First-principles data

At the DFT (LDA) level, ordered Mg$_{0.5}$Zn$_{0.5}$GeO$_3$ (space group R3) (remark: without LO-TO splitting) shows a top zone-centre optical mode of 701 cm-1. According to DFT-PBEsol, ordered In$_{0.5}$Al$_{0.5}$Sb (space group P-4m2) (-0.5% axial strain in the [100] direction) (remark: without LO-TO splitting) has a top zone-centre optical mode of 309 cm-1. According to SevenNet-l3i5 (machine-learned potential), ordered PbGe$_{0.5}$Si$_{0.5}$O$_4$ (space group Pmmm) (remark: without LO-TO splitting) has a top zone-centre optical mode of 733 cm-1. At the DFT-PBE level, wurtzite CdSe (space group P63mc) (-1.2% biaxial strain in the (0001) plane) (remark: without LO-TO splitting) shows a top zone-centre optical mode of 176 cm-1. According to PET-OMat-S (machine-learned potential), Li$_2$H$_2$AsCl (space group Pmm2) (remark: without LO-TO splitting) has a top zone-centre optical mode of 2139 cm-1. At the PET-MAD-S 1.6 (machine-learned potential) level, AlN (aluminum nitride) (remark: without LO-TO splitting) shows a top zone-centre optical mode of 732 cm-1. In experiments on AlN (F-43m), the highest zone-centre phonon is 646 cm⁻¹ (film, infrared spectroscopic ellipsometry). According to PBE+D3(BJ), TaMoSe$_4$ (space group P-6m2) (remark: without LO-TO splitting) has a top zone-centre optical mode of 335 cm-1. At the CHGNet 0.3.0 (machine-learned potential) level, CaZrO2Se (space group Amm2) (remark: without LO-TO splitting) shows a top zone-centre optical mode of 511 cm-1. At the DFT-PBEsol level, ScGa$_2$AlO$_6$ (space group R3) (remark: without LO-TO splitting) shows a top zone-centre optical mode of 675 cm-1. According to DFT-PBEsol, Al3P2As (space group P3m1) (on the lattice of Ga3P2As) (remark: without LO-TO splitting) has a top zone-centre optical mode of 442 cm-1. According to CHGNet 0.3.0 (machine-learned potential), FeAl (iron monoaluminide) (space group Pm-3m) ((001) biaxial strain, ε$_∥$ = +2.4%, ε$_⊥$ = 0) (remark: without LO-TO splitting) has a top zone-centre optical mode of 242 cm-1. At the DFT-PBEsol level, Al$_3$PAsSb (space group P3m1) (under +1.5% shear between [0001] and [11-20]) (remark: without LO-TO splitting) shows a top zone-centre optical mode of 425 cm-1. According to MACE-MPA-0 (machine-learned potential), KNbSe3 (space group R3m) (remark: without LO-TO splitting) has a top zone-centre optical mode of 217 cm-1. At the MACE-MPA-0+D3(BJ) (machine-learned potential) level, Li7Au2N3 (space group R-3m) (remark: without LO-TO splitting) shows a top zone-centre optical mode of 772 cm-1. According to PET-MAD-S 1.6 (machine-learned potential), CdHgZnTe3 (space group P3m1) (-3.6% biaxial strain in the (0001) plane, other dimensions held) (remark: without LO-TO splitting) has a top zone-centre optical mode of 197 cm-1. At the SevenNet-l3i5 (machine-learned potential) level, CdZn$_5$STe$_5$ (space group P3m1) (remark: without LO-TO splitting) shows a top zone-centre optical mode of 279 cm-1. According to PET-OMAD-S (machine-learned potential), zinc-blende Sn$_{0.5}$Ge$_{0.5}$ (remark: without LO-TO splitting) has a top zone-centre optical mode of 227 cm-1. According to DFT-PBEsol, Mg$_2$CuCd (space group Fm-3m) (remark: without LO-TO splitting) has a top zone-centre optical mode of 242 cm-1. At the PBE+D3(BJ) level, a sheet of GeSSe (+2% biaxial strain in its plane) (remark: without LO-TO splitting) shows a top zone-centre optical mode of 356 cm-1. According to PBEsol+D3, ordered K$_{0.5}$Rb$_{0.5}$Au (space group Fm-3m) (biaxial ε$_∥$ = -0.8%, (001) plane) (remark: without LO-TO splitting) has a top zone-centre optical mode of 125 cm-1. According to DFT-PBEsol, hexagonal cadmium telluride (space group P6$_3$mc) (+1% axial strain in the [1-100] direction) (remark: without LO-TO splitting) has a top zone-centre optical mode of 145 cm-1. As measured, unstrained CdTe (F-43m) has a highest zone-centre phonon of 141 cm⁻¹ (Raman scattering). According to PET-OMat-S+D3(BJ) (machine-learned potential), a two-dimensional structure of MgCl$_2$ (magnesium chloride) (at the lattice parameters of MgBr$_2$) (remark: without LO-TO splitting) has a top zone-centre optical mode of 340 cm-1. At the MACE-MPA-0 (machine-learned potential) level, ordered RuSn$_{0.5}$Si$_{0.5}$ (space group P2$_1$) (remark: without LO-TO splitting) shows a top zone-centre optical mode of 355 cm-1. According to PBE+D3(BJ), ordered InSb$_{0.5}$P$_{0.5}$ (space group P-4m2) (remark: without LO-TO splitting) has a top zone-centre optical mode of 278 cm-1. At the DFT-PBE level, ordered Mg$_{0.5}$Zn$_{0.5}$O (space group R3m) (biaxial ε$_∥$ = +1.5%, (0001) plane) (remark: without LO-TO splitting) shows a top zone-centre optical mode of 519 cm-1. At the MACE-MPA-0+D3(BJ) (machine-learned potential) level, PbSrTi$_2$O$_6$ (space group Fm-3m) (at the lattice parameters of BaSrTi$_2$O$_6$) (remark: without LO-TO splitting) shows a top zone-centre optical mode of 776 cm-1. At the PET-OMat-S (machine-learned potential) level, ordered Sn$_{0.8}$Ge$_{0.2}$S$_{0.2}$Te$_{0.8}$ (space group R3m) (remark: without LO-TO splitting) shows a top zone-centre optical mode of 196 cm-1. According to DFT-PBE, BC$_2$N (space group Pmm2) (+4.5% axial strain in the [010] direction) (remark: without LO-TO splitting) has a top zone-centre optical mode of 1222 cm-1. According to SevenNet-0+D3(BJ) (machine-learned potential), ordered Cs$_{1.5}$K$_{1.5}$OBr (space group Fmmm) (remark: without LO-TO splitting) has a top zone-centre optical mode of 298 cm-1. According to DFT-r2SCAN, LiGa (space group Fd-3m) (remark: without LO-TO splitting) has a top zone-centre optical mode of 360 cm-1. At the DFT-PBEsol level, ordered In$_{0.75}$Ga$_{0.25}$Sb$_{0.25}$As$_{0.75}$ (space group Pmm2) (remark: without LO-TO splitting) shows a top zone-centre optical mode of 229 cm-1. At the DFT-PBEsol level, ordered In$_{0.5}$Ga$_{0.5}$P (space group P3m1) (biaxial ε$_∥$ = +1.6%, (0001) plane) (remark: without LO-TO splitting) shows a top zone-centre optical mode of 347 cm-1. As measured, unstrained In0.5Ga0.5P (alloy, F-43m) has a highest zone-centre phonon of 372 cm⁻¹ (infrared transmission).